Computed values

[PET-OMAD-S (machine-learned potential)] AlSb, under biaxial strain of -1.5% in the (110) plane: average volume per atom = 28.5 Å³/atom [measured: unstrained AlSb (F-43m): volume 28.86 Å³/atom (diffraction)]
[PET-MAD-S 1.6 (machine-learned potential)] LaPdGa2Si (space group #107): average volume per atom = 19.3 Å³/atom